ordered Ge$_{0.5}$Si$_{0.5}$O$_2$ (110) (I4$_1$md, #109) (slab thickness = 4.3 Å) was studied in PBE0, where its calculated lowest direct bandgap equals 5.770 eV. ordered ZnTe$_{0.5}$Se$_{0.5}$ (P-4m2, #115) was studied in r2SCAN, where its maximum zone-centre phonon frequency ω$_{max}$ of the modelled cell equals 193.3 1/cm. CoAs (Pnma) was studied in r²SCAN+rVV10, where its magnetization M equals 0.2 μB per atom. A substitutional As impurity at the Ge site (AsGe) (next to 1 Ge and 3 Si) in GeSi$_2$ (P1, #1) (1 out of 8) was studied in PET-OMat-S (machine-learned potential), where its ΔE$_{sub}$ equals 0.3 eV. A neutral Al monovacancy (VAl) in Al$_2$NP (R-3m, #166) (supercell size: 28 atoms) was studied in PBEsol, where its electronic DOS in a window of about ±0.4 eV centered on the Fermi energy equals 0.157 states/eV per atom. SrPbHfTiO6 (Pmmm) was studied in r2SCAN, where its direction-averaged hole mass m$_h$ (harmonic mean) equals 0.507 m₀. In the lab, In (I4/mmm) shows a work function of 4.12 eV. indium (10-10) (P6$_3$/mmc, #194) (slab thickness = 11.4 Å) was studied in PBE+rVV10L, where its electron work function equals 3.9 eV. Within r2SCAN, germanium (001) (slab thickness 4.3 Å, H-passivated) is found to have a calculated electronic band gap of 2.6 eV.